Computed values

Calculations on triclinic Mn-Fe-Co-Ni compound Mn3Fe6Co4Ni2 (space group P-1, no. 2) with PET-OMat-S (machine-learned potential) yield a bulk modulus of 68 GPa.
With PBEsol, we obtain for monoclinic TaNbMoP3 (tantalum niobium molybdenum phosphide) (space group Cm, no. 8) a density of states within about 0.2 eV of the Fermi level of 0.387 states/eV per atom, a shear modulus (Hill average) of 134.5 GPa, a Young's modulus (Hill average) of 333.9 GPa, a Poisson's ratio (Hill average) of 0.242, a longitudinal speed of sound in a polycrystal of 6.811 km/s and a transverse speed of sound in a polycrystal of 3.975 km/s.
Calculations on full-Heusler TiRu2Si (110) (10.5 Å slab) with r2SCAN+SOC yield a work function of 4.33 eV.
Calculations on a (11-20) film of TiMoC (titanium molybdenum carbide) (thickness ~8 Å, Hf replacing the outermost Ti atoms) with optB88-vdW yield a density of states within about 0.2 eV of the Fermi level of 0.783 states/eV per atom.
Calculations on tetragonal V-Ru compound V2Ru (space group I4/mmm, no. 139) with r2SCAN+D3(BJ)-ATM yield a density of states within about 0.4 eV of the Fermi level of 0.744 states/eV per atom.
Calculations on monoclinic Cs6Fe2O5 (cesium iron oxide) (space group Cm, no. 8) with r²SCAN yield a largest spin moment on one atom of 3.150 μB.
Calculations on the point defect Li(Pd) in hexagonal Nb-Mn-Pd compound Nb2Mn3Pd (space group P63/mmc, no. 194) (substituted fraction x = 1/6) with LDA (remark: doubtful: the average over energy may be far from the value at the Fermi level itself, and can even change the other way) yield a density of states within about 0.4 eV of the Fermi level of 1.009 states/eV per atom.
Calculations on a sheet of monoclinic ZrSnSe4 (zirconium tin selenide) (space group P2/c, no. 13) (thickness of 2 layers) with HSEsol yield a calculated band gap of 1.07 eV.
Calculations on the point defect Si(P) in trigonal GaAlPAs (space group P3m1, no. 156) (substituted fraction x = 1/9) with sX-LDA yield a calculated widest gap near the Fermi level of 1.329 eV and a largest spin moment on one atom of 0.058 μB.
Calculations on a (10-10) film of InBiO2 (indium bismuth oxide) (roughly 9 angstroms thick, using the ordered phase's crystallographic axes) with PBEsol yield a density of states within about 0.2 eV of the Fermi level of 0.194 states/eV per atom.
Calculations on the neutral point defect Se(S) (site 1 of 2) in rhombohedral Y8PtSe3S4 (space group R-3m, no. 166) (64-atom supercell, referenced to the pure elements) with r2SCAN+SOC (remark: doubtful: it includes the strain energy of another functional's geometry) yield a formation energy of 0.30 eV.
With PBEsol, we obtain for the (001) surface of NbNiGe (space group I4/mmm) (19.3 Å film) a work function of 3.50 eV.
Calculations on the point defect As(Ag) in L12 Pt3Ag (substituted fraction x = 1/8) with PBEsol yield a substitution energy of -0.30 eV.
Calculations on Cr substituting for Al (4-fold site) in rhombohedral Al4C3 (space group R-3m) (1 in 36) with PBEsol yield a substitution energy of 2.25 eV.
Calculations on the neutral point defect N(i) in tetragonal Ca-Zn-Al compound CaZn4Al2 (space group I4/mmm, no. 139) (28-atom supercell, referenced to the pure elements) with SevenNet-0 (machine-learned potential) yield a formation energy of 0.19 eV.
With LAK, we obtain for the neutral point defect Pb(Mg) (next to 4 S and 2 Se) in orthorhombic Mg2Pb4S5Se (space group Pmm2, no. 25) (24-atom supercell, referenced to the pure elements) (remark: doubtful: it includes the strain energy of another functional's geometry) a formation energy of 2.02 eV.
Calculations on a sheet of trigonal Ca2In2S5 (calcium indium sulfide) (space group P-3m1, no. 164) (1-layer-thick film) with rVV10 yield an ionization energy of 5.78 eV.
Calculations on a neutral N vacancy (next to 2 Al and 2 In) in In2Al3N5 (space group C2) (30-atom cell) with r²SCAN yield a mean outward shift of the defect site's first shell of neighbours of -0.022 Å and a largest shift of a host atom of 0.229 Å.
With PBEsol, we obtain for orthorhombic W-Pt compound WPt2 (001) (space group Cmcm, no. 63) (9.0 Å slab) a work function of 5.42 eV.
With r²SCAN, we obtain for the neutral point defect V(P) in tetragonal GaB4P4Sb (space group I-4, no. 82) (30-atom supercell) a mean outward shift of the defect site's first shell of neighbours of 0.206 Å and a largest shift of a host atom of 0.684 Å.
Calculations on C substituting for N (site 2 of 5) in CsSrN9 (space group C2/c) (1 in 36) with r²SCAN yield a net spin moment of the cell of 1 μB and a largest spin moment on one atom of 0.289 μB.
Calculations on the point defect Ga(Zn) (12-fold site) in C14 TiZn2 (substituted fraction x = 1/24) with r²SCAN yield a substitution energy of -0.32 eV.
With SG4, we obtain for cubic Cu3NiTe4 (copper nickel telluride) (space group P-43m, no. 215) a density of states within about 0.4 eV of the Fermi level of 0.677 states/eV per atom.
Calculations on the (10-10) surface of LaPdAg2In4 (space group R-3m) (6.7 Å film) with PBEsol yield a surface energy of 0.94 J/m².
Calculations on the point defect Ge(Sb) in orthorhombic Ra2MgSb2 (radium magnesium antimonide) (space group Ibam, no. 72) (substituted fraction x = 1/12) with PBEsol (remark: doubtful: it relaxed to a cell whose proportions differ from the given one's by over 8%) yield a net spin moment of the cell of 1 μB and a largest spin moment on one atom of 0.247 μB.
Calculations on the point defect In(Bi) (site 1 of 2) in tetragonal Ca8Bi5S (calcium bismuth sulfide) (space group I-4, no. 82) (substituted fraction x = 1/10) with LDA yield a density of states within about 0.4 eV of the Fermi level of 0.294 states/eV per atom.
With PBEsol, we obtain for a neutral Zr vacancy in Zr3TiIn3Se8 (space group R-3m) (30-atom cell, from the pure elements) a formation energy of 2.34 eV.
Calculations on the point defect K(Ba) (9-fold site) in orthorhombic BaGe2 (substituted fraction x = 1/16) with PBEsol yield a substitution energy of 1.82 eV.
With r²SCAN, we obtain for the neutral point defect Cr(i) in cubic Cr (space group Im-3m, no. 229) (32-atom supercell, referenced to the pure elements) (remark: doubtful) a formation energy of 6.74 eV.
Calculations on the point defect Fe(Sn) in tetragonal ZnSnSb2 (zinc tin antimonide) (space group I-42d, no. 122) (substituted fraction x = 1/8) with r²SCAN yield a substitution energy of 1.51 eV.
With BLYP, we obtain for hexagonal Li2CO3 (space group P63/mcm, no. 193) a calculated widest gap near the Fermi level of 3.935 eV and a calculated gap between filled and empty levels of 3.935 eV. Measurements on Li2CO3 (C2/c) find an optical gap of 7.5 eV (roughly, between 7.1 and 7.6 eV by the onset's assumed shape, at 295 K, by reflection electron energy loss spectroscopy).
With PBEsol, we obtain for monoclinic Pt5S4 (platinum sulfide) (space group P21/c, no. 14) a density of states within about 0.4 eV of the Fermi level of 0.310 states/eV per atom.